DFT results

HSE12s gives hexagonal Mg₇Zn [P6̄m2] (uniaxially strained by +0.5% along [11̄00]) a calculated band gap of 0.00 eV.
optPBE-vdW gives tetragonal EuMg₂AgSi [I4mm] a calculated band gap of 0.00 eV.
HSE06 predicts that triclinic LuSeO₃F [P1̄] (-1.5% isotropic strain within the (001) plane) has a calculated band gap of 5.56 eV.
TM predicts that monoclinic Pb₂YNbO₆ [C2/m] (biaxially strained by +2.4% in the (001) plane, cell otherwise fixed) has a calculated band gap of 2.14 eV.
HSE06+D3 gives LiH3O2 [C2/m] (+1.5% biaxial strain in the (001) plane, other dimensions held) a calculated band gap of 6.73 eV.
PBEsol predicts that Hf2MnCdC [P4/mmm] has a calculated band gap of 0.00 eV.
B3PW91 predicts that cubic CaH₂ [Fm3̄m] has a calculated band gap of 1.55 eV.
PBEsol gives rhombohedral Al₈As₃Sb₅ [R3m] (at 4 gigapascals) a calculated band gap of 0.42 eV.
HSE06 gives monoclinic KInP₂S₇ [C2] (at 0.5 gigapascals) a calculated band gap of 3.23 eV.
vdW-DF predicts that tetragonal CaCoRuGe₂ [I4̄m2] has a calculated band gap of 0.00 eV.
LAK gives monoclinic ZnAl₂SnN₄ [Pm] a calculated band gap of 1.55 eV.
PBEsol predicts that MnPt3 [P63/mmc] has a calculated band gap of 0.00 eV.
HSE06 gives rhombohedral Cd₄HgSe₂Te₃ [R3m] (at 4 gigapascals) a calculated band gap of 0.89 eV.
HSE06 predicts that orthorhombic Pt₄NiAl₂Ru₃ [Amm2] (with the lattice vectors of Pt₄NiAl₂Co₃) has a calculated band gap of 0.00 eV.
PBEsol+DMFT predicts that rhombohedral Ta₂CoNiSi₂ [R3̄m] has a calculated band gap of 0.00 eV.
HSE06 predicts that MnSnPb [Ima2] has a calculated band gap of 0.00 eV.
HSE06 predicts that Ba3HfGeO7 [I4mm] has a calculated band gap of 4.04 eV.
HSE06+D3(BJ) gives monoclinic HfZr₂S₃Se₃ [Cm] (+1.6% isotropic strain within the (001) plane) a calculated band gap of 1.51 eV.
HSE06 gives orthorhombic BiGa₂AlN₄ [Ama2] a calculated band gap of 0.90 eV.
HISS gives Hf4C2GeZn [P-6m2] a calculated band gap of 0.00 eV.
MVS gives orthorhombic Ru₃Ir₄Co [Amm2] (uniaxially strained by +3% along [100]) a calculated band gap of 0.00 eV.
HSE06 predicts that tetragonal Ca₂AgCuS₂F₂ [P4̄m2] has a calculated band gap of 2.49 eV.
HSE06+D3 predicts that triclinic C₉H₉NO₂ [P1̄] (biaxially strained by +2.4% in the (001) plane, cell otherwise fixed) has a calculated band gap of 4.15 eV.
r2SCAN gives AgC2N3 [Cmcm] (-1% uniaxial strain along [001]) a calculated band gap of 3.37 eV.
PBEsol gives tetragonal CaSnO₃ [I4/mcm] (with the lattice vectors of SrSnO₃) a calculated band gap of 1.81 eV. Experiment gives unstrained CaSnO3 (perovskite, Pnma) an optical gap of 4.44 eV.
optB86b-vdW+U predicts that monoclinic C₁₆H₂₄I₄CuN₂ [C2] has a calculated band gap of 0.52 eV.
vdW-DF predicts that parkerite-type Pd₃Bi₂Se₂ (uniaxially strained by -1.5% along [001]) has a calculated band gap of 0.00 eV. In experiments on unstrained Pd3Bi2Se2 (C2/m), the band gap is 0 eV (a metal, no gap).
r²SCAN+D3(BJ) gives AsH4Br [P4/nmm] a calculated band gap of 4.41 eV.
TASK predicts that rhombohedral COTe [R3m] has a calculated band gap of 4.05 eV.
r2SCAN gives trigonal MoReS₃Se [P3m1] (at 4 gigapascals) a calculated band gap of 0.00 eV.
TASK predicts that trigonal Ga₄Al₄Te₃SeS₄ [P3m1] (uniaxially strained by -4.5% along [112̄0]) has a calculated band gap of 1.16 eV.
PBEsol gives orthorhombic Ga₃AlNP₃ [Pmm2] (with the lattice vectors of Ga₃AlNAs₃) a calculated band gap of 0.41 eV.